DFT results

Calculations on face-centered cubic Sc with PET-OMat-S (machine-learned potential) yield a mean atomic volume of 24.7 A^3/atom. In experiments on it, the volume is 23.41 Å³/atom (diffraction).
Calculations on AuBiH4 (Cmmm) (at 1 GPa) with optB88-vdW yield a mean atomic volume of 13.1 A^3/atom.
With rev-vdW-DF2, we obtain for macedonite (PbTiO$_{3}$) a mean atomic volume of 12.8 A^3/atom. When it is measured, the volume is 12.62 Å³/atom (298 K, diffraction).
With PBE, we obtain for orthorhombic CaCO$_{3}$ (Ama2, no. 40) a mean atomic volume of 12.8 A^3/atom. In experiments on CaCO3 (Ama2), the volume is 12.22 Å³/atom (diffraction).
With PBE+U, we obtain for monoclinic AgFeSi$_{2}$O$_{6}$ (C2/c, no. 15) a mean atomic volume of 11.5 A^3/atom.
With PET-OMat-S (machine-learned potential), we obtain for orthorhombic Co$_{2}$PtAl (Pmmm, no. 47) a mean atomic volume of 12.8 A^3/atom.
With PBEsol, we obtain for Li12ReMoN8 (P-4m2) a mean atomic volume of 9.7 A^3/atom.
With PBE, we obtain for tetragonal Sc$_{2}$O$_{2}$Se (I4/mmm, no. 139) (at a pressure of 15 GPa) a mean atomic volume of 13.3 A^3/atom.